Simulation summary

Ga3Pt2 in P-3m1
functional: MS-B86bl
atomic volume: 16 A^3/atom
experiment: volume = 15.95 Å³/atom (diffraction)

AlGaIn3N5 in R3m, +1.5% biaxial strain in the (10-10) plane
functional: PET-OMat-S (machine-learned potential)
atomic volume: 14 A^3/atom